DFT results

Calculations on tetragonal AlAgMg2S4 [I-42m] with HSE06 yield a cell length a of 5.726 Å, a lattice constant c of 10.76 Å, a crystal density of 2.933 g/cc, a mean distance to the closest neighbouring atom of 2.347 Å and a separation of the closest pair of atoms of 2.258 Å. With rVV10, we obtain for monoclinic BiSb2GaSe6 [Cm] a cell length a of 19.61 Å, a b-axis length of 4.128 Å, a lattice constant c of 7.003 Å, a crystal density of 5.848 g/cc, a mean distance to the closest neighbouring atom of 2.690 Å and a ∠(a, c) of the conventional cell of 93.94 deg. Calculations on the point defect Bi_Te in rhombohedral Mg2TeCl2 [R-3m] (1 out of 7) with r2SCAN+D3(BJ) yield a cell length a of 3.890 Å, a lattice constant c of 27.49 Å, an average distance from the impurity site to the 6 nearest atoms of 2.899 Å and a change in average atomic volume of 0.049 %. When LaPO4 (P21/c) is measured, a = 6.839, b = 7.075, c = 6.508 Å (monazite, P21/n setting, powder XRD, on the paper's own axes). Calculations on LaPO4 [P21/c] with r²SCAN yield a cell length a of 6.511 Å, a b-axis length of 7.098 Å and a lattice constant c of 8.299 Å. With r²SCAN, we obtain for Se substituting for S (4-fold site) in Pb2CdS3 [Imm2] (1 in 15) a cell length a of 4.185 Å, a b-axis length of 17.25 Å, a lattice constant c of 4.235 Å, an average distance from the impurity site to the 4 nearest atoms of 2.839 Å and a change in average atomic volume of -0.120 %. With r²SCAN, we obtain for the point defect Lu_In in CsCl-type InPd (1 out of 16) a cell length a of 3.276 Å, an average distance from the impurity site to the 8 nearest atoms of 2.867 Å and a change in average atomic volume of 0.783 %. Calculations on the point defect I_Se (3-fold site) in cubic InRh4Se8 [F-43m] (3.12% I substitution) with r²SCAN yield a cell length a of 10.62 Å, an average distance from the impurity site to the 3 nearest atoms of 2.676 Å and a change in average atomic volume of 0.533 %. Calculations on tetragonal VTe4 [P4/nbm] with r2SCAN+D3(BJ) yield a cell length a of 6.271 Å, a lattice constant c of 7.158 Å, a crystal density of 6.624 g/cc, a mean distance to the closest neighbouring atom of 2.857 Å and an average interlayer distance d of 7.157 Å. Calculations on the point defect Mo_Si in orthorhombic MgSiN2 (1 out of 8) with r²SCAN yield a cell length a of 5.365 Å, a b-axis length of 6.493 Å, a lattice constant c of 5.008 Å, an average distance from the impurity site to the 4 nearest atoms of 1.975 Å and a change in average atomic volume of 3.074 %. With HSE06, we obtain for LiSrCuF6 [P312] a cell length a of 5.148 Å and a lattice constant c of 5.204 Å. With r²SCAN, we obtain for the point defect Au_Cu in trigonal Zn2Cu2Sr3Sb4 [P-3m1] (1 out of 8) a cell length a of 4.532 Å, a lattice constant c of 16.54 Å, an average distance from the impurity site to the 3 nearest atoms of 2.724 Å and a change in average atomic volume of 0.607 %. Calculations on the point defect Ge_Sb in monoclinic Zn3SbI3 [Pm] (1 out of 4) with r²SCAN yield a cell length a of 7.235 Å, a b-axis length of 4.240 Å, a lattice constant c of 7.650 Å, an average distance from the impurity site to the 4 nearest atoms of 2.387 Å and a change in average atomic volume of -2.244 %. Calculations on Co substituting for Ni (next to 4 Fe, 4 Ni and 4 Pt) in Fe3Pt2Pd2Ni3 [P4mm] (16.7% Co) with PBEsol yield a cell length a of 2.656 Å, a lattice constant c of 17.88 Å, an average distance from the impurity site to the 12 nearest atoms of 2.577 Å and a change in average atomic volume of 0.078 %. With r²SCAN, we obtain for the point defect Cl_S in B1 YS (1 out of 16) a cell length a of 5.530 Å, an average distance from the impurity site to the 6 nearest atoms of 2.904 Å and a change in average atomic volume of 0.286 %. Calculations on Bi substituting for Mg in Mg2SiO4 [Fd-3m] (25% Bi) with HSE06 yield a cell length a of 8.810 Å, an average distance from the impurity site to the 6 nearest atoms of 2.399 Å and a change in average atomic volume of 29.63 %. With r²SCAN, we obtain for tetragonal Cu4Rh2La [I4/mmm] a cell length a of 6.388 Å and a lattice constant c of 5.198 Å.